Crystal & Space group & Case & Method & Remark & Highest zone-center phonon [cm⁻¹] & measured \\
\hline
Ag$_2$PbAsI & P3m1 & -0.75% biaxial strain in the (0001) plane & MACE-MPA-0 (machine-learned potential) & without LO-TO splitting & 170 & - \\
ordered AlP$_{0.25}$As$_{0.75}$ & Cm & - & SevenNet-0 (machine-learned potential) & without LO-TO splitting & 384 & - \\
zinc tantalate & P4$_2$/mnm & - & PET-OMat-S (machine-learned potential) & without LO-TO splitting & 853 & - \\
TlCuO (thallium copper oxide) & Cmcm & - & DFT-LDA & without LO-TO splitting & 604 & - \\
intermetallic NiAl$_2$ & P$\bar{3}$m1 & +1% biaxial strain in the (0001) plane & MEAM (force field) & without LO-TO splitting & 324 & - \\
yttrium sesquioxide & R$\bar{3}$c & -1.5% biaxial strain in the (0001) plane & GGA-PBE & without LO-TO splitting & 583 & unstrained Y2O3 (Ia-3): highest zone-centre phonon = 592 cm⁻¹ (powder, Raman) \\
NiAs-type nickel monoantimonide & - & -2% uniaxial strain along [0001] & r2SCAN meta-GGA & without LO-TO splitting & 279 & - \\
barium metaantimonate & P$\bar{3}$1m & +1.2% biaxial strain in the (0001) plane & r2SCAN meta-GGA & without LO-TO splitting & 654 & - \\
1T-hafnium(IV) sulfide & P$\bar{3}$m1 & -3% biaxial strain in the (0001) plane & PBE+D3(BJ) & without LO-TO splitting & 350 & unstrained HfS2 (P-3m1): highest zone-centre phonon = 338 cm⁻¹ (Raman at room temperature) \\
dialuminum trisulfide & Cc & - & GGA-PBE & without LO-TO splitting & 490 & - \\
AgWO$_3$ (silver tungsten oxide) & Pm$\bar{3}$m & - & PET-OMat-S (machine-learned potential) & without LO-TO splitting & 605 & - \\
AuBr$_2$ClCs & Cm, no. 8 & - & MACE-MPA-0 (machine-learned potential) & without LO-TO splitting & 304 & - \\
Ti4Ta3VC8 & C2/m & - & PET-OMAD-S (machine-learned potential) & without LO-TO splitting & 736 & - \\
RuCo$_3$PdSi$_{10}$ (ruthenium cobalt palladium silicide) & Imm2 & - & MACE-MPA-0 (machine-learned potential) & without LO-TO splitting & 374 & - \\
Hf2CoRu3Si4 & C222 & - & PET-OMat-S (machine-learned potential) & without LO-TO splitting & 503 & - \\
rock-salt titanium monoboride & - & - & GGA-PBE & without LO-TO splitting & 519 & - \\
rock-salt indium monoantimonide & - & - & PET-MAD-S 1.6 (machine-learned potential) & without LO-TO splitting & 97 & InSb (zinc blende, F-43m): highest zone-centre phonon = 180 cm⁻¹ (Raman spectroscopy) \\
zinc-blende ZnS & F$\bar{4}$3m & - & MACE-MPA-0 (machine-learned potential) & without LO-TO splitting & 251 & highest zone-centre phonon = 277.5 cm⁻¹ (16 K, Raman scattering) \\
CuGaF2Cl2 & P4mm & - & DFT-LDA & doubtful; without LO-TO splitting & 609 & - \\
ordered CdS$_{0.5}$Se$_{0.5}$ & P$\bar{4}$m2 & - & PET-OMat-S (machine-learned potential) & without LO-TO splitting & 236 & - \\
gallium monosulfide & - & isolated sheet & PET-OMat-S (machine-learned potential) & without LO-TO splitting & 345 & - \\
SiGe & R-3m & +1% uniaxial strain along [11-20] & GGA-PBE & without LO-TO splitting & 458 & Si0.5Ge0.5 (diamond-type random alloy, Fd-3m): highest zone-centre phonon = 490 cm⁻¹ (film, 300 K, Raman scattering) \\
cubic zirconium(IV) oxide & Fm$\bar{3}$m & - & r2SCAN meta-GGA & without LO-TO splitting & 575 & ZrO2 (monoclinic, P21/c): highest zone-centre phonon = 753 cm⁻¹ (powder, Raman spectroscopy) \\
CaZrIr$_6$Si$_4$ (calcium zirconium iridium silicide) & P6/mmm & - & MACE-MPA-0 (machine-learned potential) & without LO-TO splitting & 457 & - \\